Computed values

| Compound | Symmetry | System | Method | Remark | Result | experimental value |
|---|---|---|---|---|---|---|
| GaSe | P63/mmc | (10-10) surface, 13.1 Å film | MS2 | doubtful: it includes the strain energy of another functional's geometry | surface energy 0.41 J/m2 | - |
| tetragonal Re₂CrMoO₁₂ | I4/mmm | - | PBE | - | volume 13.2 Å³/atom | - |
| rhombohedral In₂SeS | R3m | - | LDA | doubtful: it includes the strain energy of another functional's geometry | formation energy -0.53 eV/atom | - |
| tetragonal CrZrN₂ | P4/mmm | (110)-oriented surface, 8.8 Å thick film | PW91 | doubtful: it includes the strain energy of another functional's geometry | surface energy 1.09 J/m2 | - |
| triclinic BiSbSeTe₂ | P1̄ | - | PBE+D3(BJ) | - | lattice constant a 4.242 Å; lattice constant b 7.358 Å; lattice constant c 10.15 Å | - |
| monoclinic TiAu₄ | C2/m | - | PBEsol | - | lattice constant a 9.132 Å; lattice constant b 3.955 Å; lattice constant c 6.457 Å | - |
| monoclinic Ta₃Ti₂C₅ | C2/m | neutral carbon vacancy (site 3 of 3), supercell of 30 atoms | optB88-vdW | - | density of states within about 0.4 eV of the Fermi level 0.303 states/eV per atom | - |
| Na4SeSO8 | F222 | N substituting for O (4-fold site), 1 in 16 | LDA | - | net spin moment of the cell 1 μB; largest spin moment on one atom 0.792 μB | - |
| AlN | - | neutral native nitrogen interstitial, supercell of 36 atoms | mBJ | - | net spin moment of the cell 1 μB; largest spin moment on one atom 0.482 μB | - |
| Ga2SeS | P3m1 | sheet, 2 layers | PBE+D3(BJ) | - | mean distance to the nearest neighbour 2.419 Å; height between the outermost atoms 12.52 Å; mean spacing of the layers 7.696 Å | - |
| Pt2GeSi | Pmc21 | neutral Ge vacancy, 32-atom cell, from the pure elements | PET-OMAD-S (machine-learned potential) | - | formation energy 1.30 eV | - |
| tetragonal YFe₂Si₂ | I4/mmm | - | PBE | - | density of states within about 0.2 eV of the Fermi level 0.916 states/eV per atom | - |
| tetragonal CuZn₂GaS₄ | I4̄2m | neutral gallium antisite on the copper site, 32-atom supercell, elemental reference states | PET-OMAD-S (machine-learned potential) | - | formation energy 1.85 eV | - |
| orthorhombic Cd₂Zn₂SeTe₃ | Pmm2 | - | WC | - | formation energy -0.35 eV/atom | - |
| Mg | Fm-3m | - | r2SCAN | - | density of states within about 0.2 eV of the Fermi level 0.444 states/eV per atom; mean Fermi velocity 11.16 10⁵ m/s | - |
| monoclinic ZrO₂ | P2₁/c | (001)-oriented surface, 5.2 Å thick film | PBE0@PBE | - | ionization energy 8.71 eV | - |
| trigonal In₂NP | P3m1 | (112̄0)-oriented surface, 3.8 Å thick film | PBE+D3(BJ) | - | calculated smallest direct gap 1.730 eV | - |
| Co | - | (110)-oriented film, with a thickness of about 9 Å | PBEsol | - | lattice constant a 2.448 Å; lattice constant b 3.462 Å; mean distance to the nearest neighbour 2.358 Å; height between the outermost atoms 7.121 Å | - |
| Ta₂NbN₃ | - | (101̄0)-oriented film, thickness t ≈ 14 Å (ordered-cell indices), C substitution at the outermost N sites | PBEsol | - | density of states within about 0.2 eV of the Fermi level 0.324 states/eV per atom | - |
| Ta2NbGe6 | C222 | - | r2SCAN | doubtful: it includes the strain energy of another functional's geometry | formation energy -0.25 eV/atom | - |
| triclinic Sb₄Se₃Te₃ | P1̄ | chlorine incorporated on the selenium sublattice (6-fold site), 1 out of 9 | PBE+D3(BJ) | - | substitution energy -0.29 eV | - |
| trigonal TiWCN | P3m1 | tantalum incorporated on the tungsten sublattice, dopant: Ta, 25% | HSEsol | - | net spin moment of the cell 3.331 μB; largest spin moment on one atom 0.686 μB | - |
| WZrS₃Te | - | two-dimensional structure | PBEsol | doubtful | work function 5.31 eV | - |
| InGa4AlP6 | P3m1 | Ti substituting for Ga (site 1 of 4), 1 in 12 | MACE-MPA-0 (machine-learned potential) | - | substitution energy 0.24 eV | - |
| monoclinic Ti₃CN₂ | C2/m | (100)-oriented surface, 4.5 Å thick film | r2SCAN | - | mean distance to the nearest neighbour 2.070 Å; distance between the film's outermost nuclei 3.131 Å; shortest distance between two atoms 2.027 Å | - |
| monoclinic ZrSnSe₄ | P2/m | two-dimensional structure, 2-layer slab | r2SCAN | - | density of states within about 0.2 eV of the Fermi level 0.165 states/eV per atom | - |
| monoclinic CrAlB₃ | Cm | - | PBE | doubtful: it includes the strain energy of another functional's geometry | formation energy -0.09 eV/atom | - |
| tetragonal Fe₂PtNi₃ | P4/mmm | (110)-oriented surface, 3.6 Å thick film | WC | doubtful: it includes the strain energy of another functional's geometry | surface energy 2.77 J/m2 | - |
| w-BN | - | (112̄0)-oriented surface, 12.8 Å thick film | r2SCAN | - | electron affinity 2.35 eV | BN (cubic, F-43m): electron affinity -0.3 eV |
| cubic In₄Sb₃As | P4̄3m | neutral arsenic antisite on the antimony site, 32-atom supercell, elemental reference states | r2SCAN | doubtful: it includes the strain energy of another functional's geometry | formation energy -0.10 eV | - |
| orthorhombic CdHgZnTe₃ | Imm2 | (100)-oriented surface, 4.5 Å thick film | r2SCAN | - | electron affinity 3.51 eV | - |
| A7 Sb | - | - | PBE | - | volume 32.1 Å³/atom | volume 30.21 Å³/atom (299 K, diffraction) |